compound & symmetry & case & method & polycrystalline longitudinal sound velocity [km s⁻¹] & polycrystalline shear wave velocity [km s⁻¹] & θ$_D$ from the mean sound velocity [K] & expt. \\
\hline
SrTiO3 & Pm-3m & on the lattice of SrHfO3 & PET-MAD-S 1.6+D3(BJ) (machine-learned potential) & 6.596 & 4.175 & 569.6 & SrTiO3 (Pm-3m): Debye temperature = 515 K (from heat capacity below 9 K, on a single crystal); unstrained SrTiO3 (perovskite, Pm-3m): longitudinal speed of sound = 8.029 km/s (298 K, Hill average of single-crystal elastic constants, ultrasonic pulse), transverse speed of sound = 4.778 km/s (298 K, Hill average of single-crystal elastic constants, ultrasonic pulse) \\
NaAu$_2$ & Fd$\bar{3}$m, No. 227 & at 2.5 gigapascals & MACE-MPA-0 (machine-learned potential) & 3.061 & 1.520 & 186.1 & - \\
gamma′-TiNi$_3$ & - & - & EAM (force field) & 5.386 & 2.807 & 406.2 & - \\
B2 CoAl & Pm-3m & on the lattice of CoFe & EAM (force field) & 7.586 & 3.363 & 502.4 & unstrained CoAl (Pm-3m): Debye temperature = 630 K (calorimetric, adiabatic low-temperature calorimetry) \\